DFT results

CoNiAgCu (Pmm2) by DFT-LDA => Debye temperature from elastic constants 365.0 K
In2Ga3Al3P8 (P3m1, no. 156) by r2SCAN+rVV10 (remark: doubtful: it includes the strain energy of another functional's geometry) => enthalpy of formation -0.5 eV per atom
monoclinic AlNbO4, -0.8% [010] uniaxial strain by r2SCAN meta-GGA => maximum distance from Al to its first-shell neighbors 1.971 Å, average lateral strain 0.216 %
TiFeCo4 (F-43m, no. 216) by MACE-MPA-0 (machine-learned potential) (remark: without LO-TO splitting) => highest-frequency Γ mode without LO–TO splitting 395 cm⁻¹
CdZrSi2O7 (C2) by LAK => enthalpy of formation -3.0 eV per atom
sphalerite-type CdSe, +0.8% biaxial strain parallel to (110) by mBEEF => V/N 30 Å³ per atom; vs observed: unstrained CdSe (P63mc): volume 28.05 Å³/atom (diffraction)
CaLaGdCu6 (P63/mmc) by HISS => net magnetization 0.9 μB/atom
Na2InAlSe4 (I-4, no. 82) by DFT (PBEsol) => incompressibility 26 GPa